Calculated properties

PET-OMAD-S (machine-learned potential) run on hexagonal TlBiS2 (P-6m2) finished: volume per atom = 29.5 A^3/atom; vs experiment: TlBiS2 (R-3m): volume 26.59 Å³/atom (295 K, diffraction)